According to r2SCAN meta-GGA, hexagonal VSi2 has a density of states within about 0.2 eV of the Fermi level of 0.549 states/eV per atom.
At the r2SCAN meta-GGA level, the ordered Na2S0.5Se0.5 (101) surface (P4/mmm, tetragonal) (7.7 Å film) shows a surface energy of 0.3 J/m².
At the DFT-LDA level, a 2D sheet of Pb1 S2 Sn1 (P21/m, monoclinic) (2 layers) shows an electron affinity of 3.3 eV.
According to GGA-PBE, the rh-In2O3 (0001) surface (14.8 Å film) has a calculated band gap of 1.2 eV. When bulk In2O3 (corundum type, R-3c) is measured, the band gap is 3.0 eV (approximate).
According to r²SCAN+SOC, Sb2 Si1 Zn1 (R3m, rhombohedral) has a density of states within about 0.2 eV of the Fermi level of 0.180 states/eV per atom and a mean Fermi velocity of 4.341 10⁵ m/s.
At the MACE-MPA-0+D3(BJ) (machine-learned potential) level, ordered BiBr1.5I1.5 (Cm, monoclinic) shows a volume of 40 Å³ per atom.
At the HSE06@PBE level, the (001) surface of LiAgF4 (P21/c) (12.1 Å film) shows an electron affinity of 7.5 eV.
According to GGA-PBEsol, ordered InSb0.75As0.25 (I-42m, tetragonal) has a density of states within about 0.4 eV of the Fermi level of 0.425 states/eV per atom.
According to HSE06@PBE, the O2 Si1 (100) surface (Pna21, orthorhombic) (10.3 Å film) has an electron affinity of 4.2 eV. As measured, O2 Si1 (phase not stated) has an electron affinity of 0.9 eV.
At the GGA-PBEsol level, the Mo1 Si6 Ta2 (001) surface (C222, orthorhombic) (13.1 Å film) shows a mean distance to the nearest neighbour of 2.540 Å, a distance between the film's outermost nuclei of 10.94 Å and a shortest distance between two atoms of 2.517 Å.
According to GGA-PBEsol, Ge1 Hf1 O6 Si1 (P1, triclinic) (remark: doubtful) has a hole mass (harmonic mean over directions) of 4.517 m_e.
At the MACE-MPA-0+D3(BJ) (machine-learned potential) level, the B4 MgO (11-20) surface (8.3 Å film) shows a surface energy of 1.7 J/m². Experiment gives MgO (phase not stated) a surface energy of 1.2 J/m² (single crystal, effective cleavage initiation energy, approximate mean, precracked and tested at 77 K, double-cantilever beam cleavage).
At the DFT-LDA level, a 2D sheet of S2 Se2 Sn1 Ti1 (P2/m, monoclinic) (2 layers) shows a work function of 6.0 eV.
At the r2SCAN meta-GGA level, the ordered Cd0.5Zn0.5Se (010) surface (Pmc21, orthorhombic) (7.2 Å film) shows a calculated smallest direct gap of 2.046 eV. Measurements on bulk Cd0.5Zn0.5Se (alloy, F-43m) find a band gap of 2.1 eV (experimental value quoted from Adachi's 2009 compilation).
At the r2SCAN meta-GGA level, Cd2 Mg1 Se4 Zn1 (Amm2, orthorhombic) shows a lattice constant a of 4.213 Å, a lattice constant b of 8.442 Å and a lattice constant c of 11.95 Å.
At the SCAN level, a neutral Si vacancy (V_Si) (site 5 of 5) in C1 Si1 (Cm, monoclinic) (30-atom cell) (remark: doubtful) shows a density of states within about 0.4 eV of the Fermi level of 0.069 states/eV per atom.
At the GGA-PBE level, the trigonal Te (0001) surface (9.9 Å film) shows a distance between the film's outermost nuclei of 7.170 Å.
At the DFT-LDA level, ordered In0.5Ga0.5Se (P-3m1, trigonal) shows a calculated smallest direct gap of 0.209 eV.
According to GGA-PBEsol, NaCl-type SnP has a lattice constant a of 5.516 Å. Measurements on it find a = 5.536 Å (NaCl type).
At the GGA-PBEsol level, a neutral Cu-on-Al antisite (Cu_Al) in Al1 Cu2 Ga1 O4 (P-3m1, trigonal) (under -1.2% of biaxial strain in the (0001) plane, 32-atom cell) shows a mean outward shift of the defect site's first shell of neighbours of 0.083 Å and a largest shift of a host atom of 0.084 Å.
According to GGA-PBEsol, a N-for-O substitution (N_O) (next to 3 Ga) in Al1 Ga1 O3 (Cm, monoclinic) (16.7% N) has a lattice constant a of 12.15 Å, a lattice constant b of 3.005 Å, a lattice constant c of 5.745 Å, a mean distance from the doped site to its 3 nearest neighbours of 1.905 Å and a change in volume per atom of 2.377 %.
According to GGA-PBE, the O4 Sn1 Ti1 (100) surface (Cmmm, orthorhombic) (10.0 Å film) has an ionization potential of 7.5 eV.
At the DFT-LDA level, Cd6 S3 Se5 Zn2 (Cm, monoclinic) shows an energy of formation of -0.6 eV per atom.
According to PBE+D3, the ordered Ge0.5Si0.5O2 (001) surface (P21, monoclinic) (7.0 Å film) has an electron affinity of 5.1 eV.